{"compound": "ScBN2", "space_group": "R3m", "method": "rev-vdW-DF2", "calculated direct band gap [eV]": 2.591}
{"compound": "orthorhombic calcium chromium manganese oxide CaCrMnO4", "space_group": "Pmn2_1, #31", "method": "PBE+U", "a-axis lattice constant [Å]": 11.17, "b [Å]": 5.341, "c-axis length [Å]": 5.837}
{"compound": "tetragonal zinc tin oxide ZnSn3O4", "space_group": "I4mm, #107", "system": "+2% uniaxial strain along [001]", "method": "PBE+U+D3(BJ)-ATM", "m_e* [m_e]": 0.37}
{"compound": "CdI2-type MgBr2", "space_group": "P-3m1", "method": "PBEsol+D3", "calculated direct band gap [eV]": 4.426, "experiment": "band gap 8.2 eV"}
{"compound": "monoclinic Bi4AsO4Br", "space_group": "C2/m, #12", "method": "DFT-PBE", "min. Br–1NN distance [Å]": 3.370, "longest Br–neighbour distance in the first coordination sphere [Å]": 4.260}
{"compound": "hexagonal lithium beryllium arsenide LiBeAs", "space_group": "P6_3/mmc, #194", "method": "DFT-PBE", "elastic stiffness coefficient c13 [GPa]": 10.36, "elastic stiffness coefficient c33 [GPa]": 45.91, "elastic stiffness coefficient c44 [GPa]": 17.18, "ν_H": 0.210, "longitudinal acoustic velocity (polycrystalline average) [km/s]": 5.479, "transverse elastic wave velocity in the polycrystal [km/s]": 3.319}
{"compound": "orthorhombic strontium calcium silicide SrCaSi", "space_group": "Pnma, #62", "method": "DFT-PBEsol", "m_e* [m_e]": 0.18}
{"compound": "orthorhombic titanium tantalum oxide TiTaO4", "space_group": "Cmmm, #65", "method": "HSE03", "max. atomic spin moment m_s [μB]": 0.439}
{"compound": "cubic Si", "space_group": "Ia-3, #206", "method": "DFT (LDA)", "remark": "doubtful", "θ_D from the mean sound velocity [K]": 636.9, "experiment": "Debye temperature 517 K (polycrystal, calorimetric, low-temperature heat capacity)"}
{"compound": "cubic VSrO3", "system": "-1.2% biaxial strain in the (110) plane", "method": "DFT-PBEsol", "DOS near E_F (about ±0.2 eV) [states/eV per atom]": 0.304, "max. atomic spin moment m_s [μB]": 0.000, "E_strained − E_unstrained [meV atom⁻¹]": 4.366, "mean biaxial stress (tension positive) [GPa]": -5.071}
{"compound": "tetragonal Ru-Ni-Al compound RuNiAl2", "space_group": "P4mm, #99", "method": "MACE-MPA-0 (machine-learned potential)", "volume per atom [A^3/atom]": 13}
{"compound": "tetragonal In3SbP2", "space_group": "I-4m2, #119", "system": "-1.5% biaxial strain in the (110) plane", "method": "WC", "E_strained − E_unstrained [meV atom⁻¹]": 2.851, "mean biaxial stress (tension positive) [GPa]": -1.130}
{"compound": "simple cubic As", "method": "rev-vdW-DF2", "remark": "doubtful", "DOS near E_F (about ±0.2 eV) [states/eV per atom]": 0.419}
{"compound": "cubic Nd-Cd compound NdCd", "space_group": "Pm-3m, #221", "method": "LAK", "volume per atom [A^3/atom]": 33}
{"compound": "monoclinic niobium vanadium selenide NbVSe5", "space_group": "Cm, #8", "method": "WC", "volume per atom [A^3/atom]": 28}
{"compound": "monoclinic SnSiO4", "space_group": "C2, #5", "system": "-2% biaxial strain in the (001) plane", "method": "DFT-PBE", "longest Si–neighbour distance in the first coordination sphere [Å]": 1.643, "out-of-plane strain ε_⊥ for the (001) orientation [%]": 0.782}